First-principles data

RhNi3Ag2 [Amm2]; PET-OMat-S (machine-learned potential); volume 13.7 Å³/atom
tetragonal ordered TiMnIrGa<sub>0.5</sub>Al<sub>0.5</sub> [P-4m2, #115]; LDA; formation energy -0.64 eV/atom
DyCu2Si2 [I4/mmm], +2% uniaxial strain along [001], other dimensions held; MS-B86bl (remark: doubtful: the cells may be in different spin or electronic states, so their differences needn't come from the stated change); magnetic moment 0.95 μB/atom
tetragonal Sr<sub>2</sub>NiO<sub>3</sub>F [P4/nmm, #129]; LDA (remark: doubtful: it includes the strain energy of another functional's geometry); formation energy -2.76 eV/atom
monoclinic C<sub>20</sub>H<sub>28</sub>Br<sub>2</sub>O<sub>4</sub> [P2<sub>1</sub>/c, #14], at 2 GPa; HSE06+D3; volume 8.4 Å³/atom [measured: C20H28Br2O4 (P21/c) at ambient pressure: volume = 9.72 Å³/atom (100 K, diffraction)]
rhombohedral CoAgAu<sub>5</sub> [R3m, #160], spins alternating (11-20) planes; v2-sregTM; magnetic moment 0.00 μB/atom
orthorhombic MnZnB [Cmmm, #65]; r²SCAN+rVV10; density of states within about 0.2 eV of the Fermi level 0.388 states/eV per atom; spin polarisation near the Fermi level -21.93 %; largest spin moment on one atom 1.372 μB
tetragonal Rb<sub>2</sub>LaReN<sub>4</sub> [I-4, #82], at 1 GPa; MS-B86bl; volume 22.0 Å³/atom
triclinic C<sub>15</sub>H<sub>10</sub>O<sub>2</sub> [P-1, #2]; r²SCAN0; calculated band gap 3.25 eV
orthorhombic ordered Ca<sub>2</sub>Sn<sub>0.5</sub>Si<sub>0.5</sub>O<sub>4</sub> [Cmmm, #65], on the lattice of Ca4SiGeO8; HSE06 (remark: doubtful: two programs disagree under PBEsol); calculated smallest direct gap 6.058 eV
trigonal ordered SnS<sub>1.25</sub>Se<sub>0.5</sub>Te<sub>0.25</sub> [P3m1, #156], -2.25% uniaxial strain along [11-20]; HSE06+D3(BJ); density of states within about 0.4 eV of the Fermi level 0.100 states/eV per atom
cubic calcium pyrotantalate [Fd-3m, #227], -1.6% uniaxial strain along [111]; PBEsol; volume 12.8 Å³/atom [measured: unstrained Ca2Ta2O7 (Fd-3m): volume = 12.67 Å³/atom (diffraction)]
cubic RbVN<sub>2</sub> [Fd-3m, #227]; PBEsol (remark: without LO-TO splitting); highest zone-center phonon 1072 cm-1
monoclinic Rh<sub>2</sub>NiSe<sub>6</sub> [C2/m, #12]; PBEsol; density of states within about 0.2 eV of the Fermi level 0.418 states/eV per atom
rhombohedral ordered Sn<sub>0.125</sub>Si<sub>0.875</sub>C [R3m, #160], +2% biaxial strain in the (0001) plane, other dimensions held; PBEsol; calculated band gap 0.85 eV
tetragonal Ba<sub>2</sub>CoOsO<sub>6</sub> [P4/mmm, #123], P4/mmm order with 33% unlike pairs; WC; magnetic moment 0.30 μB/atom
trigonal V<sub>3</sub>FeAl<sub>2</sub>C<sub>2</sub> [P3m1, #156]; PBEsol; density 5.183 g/cm³; mean distance to the nearest neighbour 2.148 Å; lattice constant a 2.884 Å; lattice constant c 12.75 Å; mean distance from the Fe site to its 3 nearest neighbours 1.932 Å
trigonal mercury(II) oxide [P3<sub>2</sub>21, #154]; DSH; calculated smallest direct gap 3.401 eV
In2S2Te [R3m]; rev-vdW-DF2; formation energy -0.46 eV/atom
orthorhombic SrLaCuS<sub>3</sub> [Cmcm, #63], -1.6% uniaxial strain along [010]; PBEsol; volume 22.7 Å³/atom
trigonal Ir<sub>2</sub>CoPdSi<sub>2</sub> [P3m1, #156]; HSEsol; magnetic moment 0.32 μB/atom
hexagonal BaHOI [P6<sub>3</sub>mc, #186]; LAK; electron effective mass 0.38 m_e
Rb2Al2As2O [C2/m]; PBEsol; formation energy -1.14 eV/atom
TaWTiS6 [Cm]; r²SCAN+D3(BJ); density 5.947 g/cm³; mean distance to the nearest neighbour 2.427 Å; lattice constant a 12.27 Å; lattice constant b 3.264 Å; lattice constant c 9.698 Å; β of the conventional cell 119.5 °
orthorhombic Fe<sub>2</sub>Co<sub>3</sub>Pt<sub>2</sub>Ni [Amm2, #38]; EAM (force field) (remark: doubtful: it relaxed to a cell whose proportions differ from the given one's by over 8%); volume 11.6 Å³/atom
tetragonal Sc<sub>3</sub>CoAg<sub>2</sub> [P4/mmm, #123]; PBEsol; calculated band gap 0.00 eV
trigonal ZrSb<sub>2</sub>O<sub>6</sub>F<sub>2</sub> [P-3m1, #164]; r²SCAN+D3(BJ); electron effective mass 0.48 m_e
tetragonal Fe<sub>2</sub>NiPd [P4/mmm, #123]; PBEsol; magnetic moment 1.62 μB/atom
rhombohedral Gd<sub>6</sub>Pd<sub>7</sub>Cd [R-3, #148]; PBE+U; volume 22.1 Å³/atom
tetragonal Ti<sub>10</sub>Mn<sub>8</sub>FeCu [I4/mmm, #139]; r2SCAN (remark: doubtful: the cells may be in different spin or electronic states, so their differences needn't come from the stated change); volume 13.1 Å³/atom
ScAl3N4 [R3m], -1.5% biaxial strain in the (11-20) plane; LDA; electron effective mass 0.98 m_e
monoclinic Y<sub>2</sub>Al<sub>3</sub>Si<sub>2</sub> [C2/m, #12], -3.6% biaxial strain in the (100) plane, other dimensions held; HISS; density of states within about 0.2 eV of the Fermi level 0.237 states/eV per atom